DFT results

formula, symmetry, case, experiment, functional, remark, mean atomic volume [A^3/atom]
Ni6GeSi, P4/mmm, -3.6% biaxial strain in the (001) plane, -, DFT-PBEsol, -, 10
MgO, R-3m, -, MgO (Fm-3m): volume 9.34 Å³/atom (diffraction), rigid-ion Morse (force field), -, 10
cubic BaZrO3, Pm-3m, P = 6 GPa, BaZrO3 (Pm-3m) at ambient pressure: volume 14.73 Å³/atom (diffraction), PET-OMat-S (machine-learned potential), -, 15
Ti4ZnGeC2, P-6m2, under biaxial strain of +2% in the (10-10) plane, -, DFT-PBE, -, 14
CrVBi2, P-3m1, -, -, SevenNet-0 (machine-learned potential), doubtful: it relaxed to a cell whose proportions differ from the given one's by over 8%, 23
PtPdGeSi, Pmn2_1, +2% [001] uniaxial strain, -, PET-OMat-S (machine-learned potential), -, 16
B2 TiRh, Pm-3m, -, TiRh (P4/mmm): volume 14.95 Å³/atom (diffraction), DFT-PBEsol, -, 15
fcc Nb, -, -, Nb (Im-3m): volume 18.07 Å³/atom (diffraction), DFT-r2SCAN, -, 19
SnBeS2, P4mm, -, -, rev-vdW-DF2, -, 21
MgZnNBr, R3m, -, -, DFT (LDA), -, 14
SnGeO4, I4_1md, under biaxial strain of +1.5% in the (001) plane, -, DFT-PBEsol, -, 11
CoZrH3, Cmcm, spins antiparallel between neighbouring (001) planes, -, vdW-DF2, -, 8